Computed values

At the r2SCAN meta-GGA level, HfNbF6 [Fm-3m, cubic] (+1% biaxial strain parallel to (111)) shows a DOS near EF (about ±0.2 eV) of 1.339 states/eV per atom, a strain energy per atom of -0.165 meV/atom and a mean in-plane stress (negative in compression) of -0.218 GPa.
According to rev-vdW-DF2, trippkeite (copper(II) metaarsenite) (+0.75% biaxial strain parallel to (110)) (remark: doubtful) has a hole effective mass mh* harmonically averaged over directions of 3.027 m_0.
According to DFT (PBEsol), EuCuBi [P63/mmc, hexagonal] has a cell parameter a of 4.575 Å, a c of 8.110 Å, a D_calc of 9.588 g/cm3 and an average nearest-neighbour interatomic distance of 2.871 Å. Measurements on it find a = 4.61, c = 8.521 Å (hexagonal ZrBeSi-type, single crystal, 180 K, single-crystal X-ray diffraction).
At the DFT-LDA level, In5N2Sb3 [Imm2, orthorhombic] (uniaxial strain ∥ [010]: -1.6%) shows a DOS near EF (about ±0.2 eV) of 0.237 states/eV per atom.
At the DFT (PBEsol) level, PdCo3SiGe3 [Cm, monoclinic] shows a mean atomic volume of 13.3 Å³/atom.
According to r2SCAN meta-GGA, ZrNbZn6 [Amm2, orthorhombic] has a mean atomic volume of 15.6 Å³/atom.
At the vdW-DF level, La2Ni4ZnAl3 [P-4m2, tetragonal] (remark: doubtful: it includes the strain energy of another functional's geometry) shows a ΔHf of -0.50 eV atom⁻¹.
According to DFT (PBEsol), SnMg2F6 [P-62m, hexagonal] (uniaxial strain ∥ [0001]: +1%) has a static k value of 13.1.
According to r2SCAN meta-GGA, Cu2CaGeTe4 [Fmm2, orthorhombic] has a calculated band gap of 0.72 eV.
According to DFT (PBEsol), Sc2S2Te [Immm] has a mean atomic volume of 24.1 Å³/atom.
At the DD-r2SCANH level, VPO5 [P42/mbc] (-1% uniaxial strain along [001]) shows a calculated minimum direct band gap of 4.598 eV.
According to r2SCAN meta-GGA, SrAu2 [P6/mmm, hexagonal] (using the BaAu2 cell parameters) has a bulk elastic modulus of 37 GPa.